First-principles data

compound & symmetry & system & theory & remark & result & expt. \\
\hline
ZnIn4N4S & R3m & - & r2SCAN+SOC & - & V/N 16 Å3/atom & - \\
SrPtSi2 & R-3m & - & HSE06 hybrid DFT & - & V/N 21 Å3/atom & - \\
Sr2Fe2OS2Cl2 & I4/mmm & +1% uniaxial strain along [001] & r2SCAN meta-GGA & - & lowest zone-centre optic mode frequency (negative when imaginary) 59.94 cm-1 & - \\
WRuIr2 & Amm2 & - & HSE06 hybrid DFT & - & V/N 14 Å3/atom & - \\
Pb4SnS4Se & R-3m & - & HSE06 hybrid DFT & doubtful & m_e* 0.15 m0 & - \\
NaNbSe3 & R-3 & - & SOGGA11 & without LO-TO splitting & highest optical phonon frequency at Γ 264 cm-1 & - \\
NaBiTi2O6 & Pmm2 & - & RS-DDH & - & calculated smallest direct gap 5.239 eV & Bi0.5Na0.5TiO3 (rhombohedral perovskite, R3c): band gap 3.07 eV (powder, UV-vis absorption) \\
HfTiMoZn & F-43m & - & MS1 & - & formation energy per atom -0.1 eV per atom & - \\
HgTlGaSnBr4 & Cm & - & r2SCAN meta-GGA & - & m_e* 0.37 m0 & - \\
Sn7SSe5Te & R3m & - & r2SCAN meta-GGA & doubtful: the gap is so narrow that the bands may be inverted & m_e* 0.14 m0 & - \\
In4GaP3As2 & Imm2 & - & PET-OMat-S (machine-learned potential) & - & elastic-constant Debye temperature T_D 280.2 K & - \\
Pd5Ag & P4/mmm & - & HSE06 hybrid DFT & - & V/N 15 Å3/atom & - \\
bct In & - & +0.8% uniaxial strain along [110] & DFT (PBEsol) & - & average DOS within approximately ±0.2 eV of the Fermi level 0.419 states/eV per atom; average v_F 15.84 10⁵ m/s; Drude plasma energy ħω_p averaged over directions 10.48 eV; orientation-averaged ρλ product 7.368 10⁻¹⁶ Ω m²; strain energy 0.293 meV atom⁻¹; stress along the uniaxial loading direction (positive for tension) 0.375 GPa & unstrained In (I4/mmm): plasma energy 10.9 eV (unrestricted Drude plus two-Lorentz fit) \\
Ca4Pt2FeNiN2 & I4/mmm & +1.6% biaxial strain in the (001) plane, other dimensions held & DFT (PBEsol) & - & lowest zone-centre optic mode frequency (negative when imaginary) 26.99 cm-1 & - \\
Mg3Hg2Se5 & R3m & - & HSE06 hybrid DFT & - & calculated smallest direct gap 1.320 eV & - \\
Y2VAsO8 & I-4m2 & - & r2SCAN+D3(BJ)-ATM & - & formation energy per atom -3.0 eV per atom & - \\